| Crystal | Symmetry | Case | Theory | Remark | Highest Γ-point phonon frequency [cm^-1] | expt. |
|---|---|---|---|---|---|---|
| In$_2$La$_3$ | Immm | - | DFT (r2SCAN) | without LO-TO splitting | 148 | - |
| ZrS$_2$ | P6$_3$mc | -3% biaxial strain in the (0001) plane | r2SCAN+D3(BJ) | without LO-TO splitting | 378 | unstrained ZrS2 (1T trigonal, P-3m1): highest zone-centre phonon = 334 cm⁻¹ (300 K, micro-Raman spectroscopy) |
| chalcopyrite GaAgS$_2$ | I$\bar{4}$2d | -1.2% uniaxial strain along [110] | hybrid DFT (HSE06) | without LO-TO splitting | 363 | unstrained GaAgS2 (I-42d): highest zone-centre phonon = 368.3 cm⁻¹ (E(TO) mode) |
| FeSi2 | Fm-3m | +1.2% biaxial strain in the (001) plane | DFT (PBEsol) | without LO-TO splitting | 328 | - |
| FeSi-type RuSi | P2$_1$3 | -3% biaxial strain in the (111) plane, other dimensions held | DFT (PBEsol) | without LO-TO splitting | 486 | - |
| HgIn$_4$SeTe$_2$ | P2/m | at 4 GPa | DFT (PBEsol) | without LO-TO splitting | 148 | - |
| SrCuGa2Sn | Imm2 | - | DFT (PBEsol) | without LO-TO splitting | 219 | - |
| MnB | Cmcm | - | PET-OMat-S (machine-learned potential) | without LO-TO splitting | 755 | - |
| NiCo$_2$FeN | P4/mmm | on the lattice of FeCo2PdN | DFT (r2SCAN) | without LO-TO splitting | 652 | - |
| BiLaNa$_2$S$_4$ | P2/m | - | DFT (PBEsol) | without LO-TO splitting | 259 | - |
| Al$_3$Ga$_2$In$_2$As$_7$ | R3m | - | DFT (PBEsol) | without LO-TO splitting | 372 | - |
| Ca2MgPd2 | Immm | - | PET-OMAD-S (machine-learned potential) | without LO-TO splitting | 287 | - |